DFT results

GeTa$_2$ (No. 62), Al substituting for Ge (AlGe), on 1 of 8 sublattice sites by PET-OMat-S (machine-learned potential) → substitutional energy 0.42 eV
CaP$_2$Pd$_4$(001) (No. 136), 3.7 Å slab by r²SCAN → density of states N(E) averaged over approximately E$_F$ ± 0.2 eV 0.415 states/eV per atom
SrMgSn (Pnma), (001) surface, 8.7 Å film by HSE06 → calculated lowest direct band-gap energy E$_{dir}$ 0.504 eV
Co$_3$Cu$_4$ (No. 44) by GGA-PBEsol → magnetic moment per atom 0.66 μ_B/atom
C15 Co$_2$Zr (No. 227), Hf substituting for Zr (HfZr), on 1 of 8 sublattice sites by optB88-vdW → density of states N(E) averaged over approximately E$_F$ ± 0.4 eV 1.255 states/eV per atom
In$_4$Ti$_5$(110) (No. 139), 21.4 Å slab by LDA → density of states N(E) averaged over approximately E$_F$ ± 0.2 eV 1.036 states/eV per atom
LaPdRhSi$_2$(100) (No. 119), 8.3 Å slab by SevenNet-l3i5 (machine-learned potential) → specific surface energy 1.03 J m-2
Cu$_2$NiPd(11$\bar{2}$0) (No. 166), 6.5 Å slab by EAM (force field) → specific surface energy 1.74 J m-2
Ge$_3$In (No. 139) by r2SCAN-L → density of states N(E) averaged over approximately E$_F$ ± 0.4 eV 0.522 states/eV per atom
AgHfZn(10$\bar{1}$0) (No. 189), 13.4 Å slab by GGA-PBEsol → calculated band-gap energy 0.00 eV
vanadium oxytrifluoride, neutral vacancy on the O sublattice ($\mathrm{v_{O}}$) in a sheet, 40-atom simulation cell by r²SCAN → calculated largest energy gap near the Fermi level 2.832 eV, calculated highest occupied to lowest unoccupied eigenvalue gap 0.378 eV
D019 Fe$_3$Ga (No. 194) by r²SCAN → density of states N(E) averaged over approximately E$_F$ ± 0.4 eV 0.617 states/eV per atom, DOS spin polarization near E$_F$ -44.50 %, maximum spin magnetic moment on a single atom 2.634 μB; vs experimental value: Fe3Ga (Fm-3m): ordered moment 2.18 μB (for Fe, 298 K, site D)
Mg4Ce2PtCu (Pm) by GGA-PBEsol → a-axis lattice constant 4.259 Å, length of lattice vector b 8.153 Å, length of lattice vector c 5.430 Å, theoretical density 6.090 g/cc, average distance from each atom to its closest neighbor 2.792 Å, Cu–neighbour distance averaged over the 9 closest atoms 2.831 Å
CuSc$_2$Se(110) (No. 63), 10.8 Å slab by HSE06 → E$_{vac}$ − E$_F$ 3.01 eV
ordered W$_{0.75}$Mo$_{0.25}$Mn$_2$ (No. 156), neutral W-on-Mn antisite (WMn) (site 1 of 4), 36-atom supercell, referenced to the pure elements by MACE-MPA-0 (machine-learned potential) → ΔE$_f$ 1.04 eV
platinum disulfide (No. 166) by LDA (remark: doubtful: it relaxed to a cell whose proportions differ from the given one's by over 8%) → average volume per atom 17.5 Å³ per atom; vs experimental value: PtS2 (P-3m1): volume 18.26 Å³/atom (diffraction)
As$_3$Fe$_2$Ti$_3$Zr (No. 38) by r²SCAN → enthalpy of formation -0.76 eV atom⁻¹
CaMgSb$_2$(100) (No. 59), 8.7 Å slab by r2SCAN+D3(BJ) (remark: doubtful: it includes the strain energy of another functional's geometry) → specific surface energy 0.82 J m-2
AlAu$_5$Mg$_4$(101) (No. 123), 12.7 Å slab by HISS → calculated band-gap energy 0.00 eV
ScZrRuIr (F-43m) by PET-OMAD-S (machine-learned potential) → average volume per atom 16.6 Å³ per atom
Ti2Pt (I4/mmm) by vdW-DF-cx (remark: doubtful: it includes the strain energy of another functional's geometry) → enthalpy of formation -0.72 eV atom⁻¹
In$_3$Ni$_7$(010) (No. 12), 5.7 Å slab by HSE06 → calculated band-gap energy 0.00 eV
LaO$_2$Y (No. 166), Sc substituting for Y (ScY), on 1 of 7 sublattice sites by HSE06 → calculated highest occupied to lowest unoccupied eigenvalue gap 0.000 eV
Nb5WMn4 (P4/mmm) by GGA-PBEsol → bulk modulus B 238 GPa
PTeY$_2$ (No. 194), Sc substituting for Y (ScY), on 1 of 16 sublattice sites by HSE06 (remark: doubtful: it includes the strain energy of another functional's geometry) → substitutional energy 0.56 eV
Hf$_4$MgN$_5$ (No. 87) by AM05 → density of states N(E) averaged over approximately E$_F$ ± 0.4 eV 0.200 states/eV per atom
OTi$_3$Zn$_2$, (001)-oriented slab, ca. 8 Å thick, in the ordered crystal's own setting, outermost Ti sites occupied by Zr by GGA-PBEsol → E$_{vac}$ − E$_F$ 3.44 eV
WSTe, sheet by GGA-PBEsol → EA 3.71 eV
Al$_8$Cu$_4$Dy (No. 12), Pd substituting for Cu (PdCu), on 1 of 8 sublattice sites by GGA-PBEsol → density of states N(E) averaged over approximately E$_F$ ± 0.4 eV 0.573 states/eV per atom, DOS spin polarization near E$_F$ -57.08 %, total spin magnetic moment of the cell 9.093 μB, maximum spin magnetic moment on a single atom 4.571 μB
Pb$_3$Yb, (111)-oriented slab, about 8 Å thick, with palladium in place of the outermost lead by r²SCAN → E$_{vac}$ − E$_F$ 3.45 eV
B$_3$TaTi(001) (No. 63), 7.7 Å slab by r2SCAN+SOC (remark: doubtful: it includes the strain energy of another functional's geometry) → specific surface energy 3.85 J m-2
beta-Sr2SiO4 (P21/c), Cd substituting for Si, 1 in 4 by r²SCAN (remark: doubtful: two programs disagree under PBEsol) → substitutional energy 10.98 eV